First-principles data

compound  space group  theory  formation energy [eV/atom]  measured
NaYSnF6  P3  DFT (r2SCAN)  -3.42  -
AgNbO3  Ima2  DFT (r2SCAN)  -2.08  -
Y2ThIrBr3  P21/m  DFT (PBEsol)  -1.36  -
zirconium trichloride  R-3c  optB86b-vdW  -1.96  ZrCl3 (phase not stated): formation enthalpy = -170.7 kcal/mol (298 K)
Li2NiP2  P4/mbm  DFT (r2SCAN)  -0.69  -
NaIrSeS  P3m1  DFT (r2SCAN)  -0.79  -
Hg6TaTe4F9  R3  DFT (r2SCAN)  -1.68  -
RbZrS2F  P2_1/m  r2SCAN+rVV10  -2.39  -
Rb2In3  I4/mmm  r2SCAN+rVV10  -0.26  -
barium thiocyanate  C2/m  DFT (r2SCAN)  -0.55  -
ThGa2  I41/amd  r2SCAN+rVV10  -0.75  formation enthalpy = -165.3 kJ/mol (298.15 K, high-temperature gallium solution calorimetry)
K2TaMo5S6  Pm  r2SCAN+rVV10  -0.93  -
SrLa3Si4  Amm2  DFT (PBEsol)  -0.70  -
BaGa2Si2  I4/mmm  DFT (PBE)  -0.26  -
La3Cu2  P4/mbm  DFT (r2SCAN)  -0.07  -
LiHfSe2  P-3m1  r2SCAN+rVV10  -1.48  -
LiZnGa2  P4/mmm  DFT-LDA  -0.19  -
Rh2PdH2  I4/mmm  DFT (r2SCAN)  0.05  -
Ti3S4  P63/m  DFT (r2SCAN)  -1.66  -
YCdAl2  P4/mmm  DFT (r2SCAN)  -0.36  -
Li21Nb3Rh2Te4  P4/nmm  DFT (r2SCAN)  -0.53  -
Na3BiMg2O6  C2/m  DFT (r2SCAN)  -2.02  -
BaMnGe  P4/nmm  r2SCAN+rVV10  -0.55  -
SnP  P-3  DFT (r2SCAN)  -0.05  -
strontium bromide  Pnma  r2SCAN+rVV10  -2.41  SrBr2 (P4/n): formation enthalpy = -715.9 kJ/mol (298 K)
ZrTiGa  P6_3/mmc  DFT (r2SCAN)  -0.47  -
Sc2CoCu  Fm-3m  r2SCAN+rVV10  -0.25  -
Li2CuAl3  P6_3/mmc  DFT (r2SCAN)  -0.16  -
ZrGa2Al  I4/mmm  DFT (r2SCAN)  -0.50  -
Ca3BeTiN4  Pnna  DFT (PBEsol)  -1.22  -
NaCl-type magnesium selenide  -  r2SCAN+rVV10  -1.47  formation enthalpy = -272 kJ/mol (NaCl type (B1), 298 K)
Mg3HfPd4  Im-3m  DFT (PBEsol)  -0.66  -